## Na2In2Sb7As in P21/m
DFT (r2SCAN) results
bulk modulus: 24 GPa

## Co3NiSi8 in Pm-3m
DFT (r2SCAN) results
bulk modulus: 195 GPa

## Ta9W in Cmmm
DFT (r2SCAN) results
bulk modulus: 210 GPa

## Lu₂Cu₃FeO₆ in C2/m, #12
r2SCAN+U results
bulk modulus: 140 GPa

## MgAs₄ in P4₁2₁2, #92
DFT (r2SCAN) results
bulk modulus: 49 GPa

## CaCo₅O₁₀ in P1, #1
r2SCAN+U results
bulk modulus: 128 GPa

## wurtzite MgTe in P6₃mc, #186
r2SCAN+rVV10 results
bulk modulus: 38 GPa

## Tl₃ReO₆ in P1̄, #2
DFT (r2SCAN) results
bulk modulus: 21 GPa

## K₅Ba₂Te₃ in R3m, #160
r2SCAN+rVV10 results
bulk modulus: 5 GPa

## MgGaAlSiN4 in I-4
r2SCAN+rVV10 results
bulk modulus: 200 GPa

## TaSi2 in I4/mmm
DFT (PBEsol) results
bulk modulus: 194 GPa
observed: TaSi2 (P6422): bulk modulus 192.5 GPa (295 K, resonant ultrasound spectroscopy)

## BaCoTeO6 in P312
r2SCAN+U results
bulk modulus: 104 GPa

## AgCd₂GaPo₄ in Pmn2₁, #31
DFT (r2SCAN) results
bulk modulus: 37 GPa

## Ba₂Mn₂TiSi₂O₉(PO₄) in P1̄, #2
r2SCAN+U results
bulk modulus: 83 GPa

## CuSbTeSe in Pnma, #62
r2SCAN+rVV10 results
bulk modulus: 43 GPa

## Mg₃WO₆ in R3, #146
r2SCAN+U results
bulk modulus: 156 GPa

## TiSn3O5 in R3
r2SCAN+rVV10 results
bulk modulus: 39 GPa

## SrMn₂O₃ in P3̄m1, #164
r2SCAN+U results
bulk modulus: 131 GPa

## CaYPS in R3m, #160
r2SCAN+rVV10 results
bulk modulus: 72 GPa

## WSi₁₂P₆ in R3̄, #148
DFT (r2SCAN) results
bulk modulus: 74 GPa

## Sc₂PdAu₃ in P4mm, #99
DFT (r2SCAN) results
bulk modulus: 132 GPa

## MgZn3Se4 in I-42m
DFT (r2SCAN) results
bulk modulus: 61 GPa

## VB₂O₄ in C2/c, #15
DFT (r2SCAN) results
bulk modulus: 207 GPa

## MgTi₄N₅ in I4/m, #87
DFT (r2SCAN) results
bulk modulus: 272 GPa